Calculated properties

lanthanum silicide (La3Si2) (space group P4/mbm), biaxial ε_∥ = -1.5%, (110) plane | PBE | electronic DOS in a window of about ±0.2 eV centered on the Fermi energy: 1.088 states/eV per atom | strain energy per atom: 2.786 meV per atom | mean biaxial stress (tension positive): -1.203 GPa
Co3ZnC (space group Pm-3m) | PBE | V/N: 10.4 Å³ per atom
Ge5Si2C (space group P3m1), +1.5% axial strain in the [11-20] direction | PBEsol (remark: doubtful) | electronic DOS in a window of about ±0.2 eV centered on the Fermi energy: 0.069 states/eV per atom
magnesium cadmium tin oxide (MgCdSn2O6) (space group R3) | SevenNet-l3i5 (machine-learned potential) | shear modulus (VRH average): 54.86 GPa | Young's modulus (Voigt–Reuss–Hill average): 144.5 GPa | c11: 250.4 GPa | c12: 121.2 GPa | c13: 75.26 GPa | c33: 176.4 GPa
copper antimonide (CuSb4) (space group Ccce) | MACE-MPA-0 (machine-learned potential) | enthalpy of formation: 0.14 eV/atom
Mg2CdZnO4 (space group P4/mmm) | LDA | V/N: 10.3 Å³ per atom
Pt-Cu-Al compound PtCuAl2 (space group P2/m), biaxial ε_∥ = -3%, (001) plane | PBEsol | lattice parameter a: 4.286 Å | b-axis lattice constant: 2.746 Å | lattice parameter c: 4.905 Å | crystal density: 9.557 g cm⁻³ | average nearest-neighbor distance: 2.545 Å | smallest first-neighbour distance of platinum: 2.545 Å
willemite-II Si3N4, 4 GPa | PBEsol | wavenumber of the lowest-lying optical phonon at the Brillouin zone centre (negative if imaginary): 272.0 cm^-1
zinc-blende InP, biaxial ε_∥ = +2%, (001) plane | PET-OMat-S+D3(BJ) (machine-learned potential) (remark: without LO-TO splitting) | highest-frequency Γ mode without LO–TO splitting: 292 cm^-1 [experimental value: unstrained InP (zinc blende, F-43m): highest zone-centre phonon 305 cm⁻¹ (single crystal, 300 K, Raman scattering)]
HfSSe (space group P3m1) | LDA | enthalpy of formation: -1.53 eV/atom
InAl2BN4 (space group Cm) | PBE+D3(BJ) | V/N: 10.3 Å³ per atom
lanthanum scandium indium oxide (La2ScInO6) (space group Fm-3m) | MACE-MPA-0 (machine-learned potential) | V/N: 14.0 Å³ per atom